formula & symmetry & theory & transverse wave speed c$_T$ in a polycrystalline solid [km/s] & Θ$_D$ (elastic) [K] & experiment \\
\hline
O$_4$SnTe & No. 65 & PBE & 3.222 & 448.2 & - \\
InAlPAs & Pmm2 & PBEsol & 2.855 & 328.4 & - \\
ordered HfSn$_{0.5}$Si$_{0.5}$O$_4$ & No. 71 & MACE-MPA-0 (machine-learned potential) & 3.715 & 547.2 & - \\
Co & Fd-3m & PBEsol & 3.217 & 482.2 & Co (P63/mmc): transverse speed of sound = 3.1 km/s (293 K), Debye temperature = 440 K (calorimetric, fit at T near theta/2) \\
MnRbSb & No. 129 & r²SCAN & 1.834 & 190.6 & - \\
face-centered cubic copper & - & optB86b-vdW & 2.433 & 358.4 & transverse speed of sound = 2.27 km/s (approximate), Debye temperature = 342 K (from elastic constants) \\
MgCd2STe2 & Imm2 & PBE & 1.736 & 183.6 & - \\
PdRuZn$_2$ & No. 25 & LDA & 2.649 & 373.0 & - \\
ordered Hg$_{0.25}$Zn$_{0.75}$S$_{0.5}$Se$_{0.5}$ & No. 25 & PBEsol & 2.100 & 249.3 & - \\
ordered AlP$_{0.5}$As$_{0.5}$ & No. 31 & PBEsol+D3(BJ) & 3.678 & 441.3 & - \\
silicon & No. 206 & r²SCAN & 5.438 & 676.0 & Debye temperature = 517 K (polycrystal, calorimetric, low-temperature heat capacity); Si (Fd-3m): transverse speed of sound = 5.34 km/s \\
Al$_3$Cu & No. 12 & r²SCAN & 3.341 & 454.6 & - \\
WRu3 & Pmmm & PBEsol & 3.417 & 470.9 & - \\
ordered ZnTe$_{0.5}$S$_{0.25}$Se$_{0.25}$ & No. 1 & Stillinger-Weber (force field) & 2.504 & 285.9 & - \\
TiVC2 & Fd-3m & SevenNet-l3i5 (machine-learned potential) & 5.427 & 845.2 & - \\
zinc-blende cadmium telluride & No. 216 & r²SCAN & 1.583 & 161.4 & transverse speed of sound = 1.7 km/s (zincblende, 300 K), Debye temperature = 160 K (cubic) \\